Benchmark for SrPt3Al2 (P6/mmm)

### Lattice constant a
| source | value | notes |
|---|---|---|
| PBEsol | 5.621 Å | calculated |
| r2SCAN | 5.679 Å | calculated |
| experiment | 5.663 Å | 293 K, diffraction |

### Volume
| source | value | notes |
|---|---|---|
| PET-OMat-S (machine-learned potential) | 18.55 Å³/atom | calculated |
| HSE06 | 18.19 Å³/atom | calculated |
| SCAN | 17.62 Å³/atom | calculated |
| LDA | 17.64 Å³/atom | calculated |
| rev-vdW-DF2 | 18.46 Å³/atom | calculated |
| mBEEF | 17.84 Å³/atom | calculated |
| PBE | 18.63 Å³/atom | calculated |
| HISS | 18.05 Å³/atom | calculated |
| optB88-vdW | 18.61 Å³/atom | calculated |
| PET-MAD-S 1.6 (machine-learned potential) | 18.31 Å³/atom | calculated |
| r2SCAN | 18.24 Å³/atom | calculated |
| PBEsol | 17.97 Å³/atom | calculated |
| rMS-RPBEl | 18.28 Å³/atom | calculated |
| experiment | 18.02 Å³/atom | 293 K, diffraction |

### Lattice constant c
| source | value | notes |
|---|---|---|
| r2SCAN | 3.918 Å | calculated |
| PBEsol | 3.937 Å | calculated |
| experiment | 3.894 Å | 293 K, diffraction |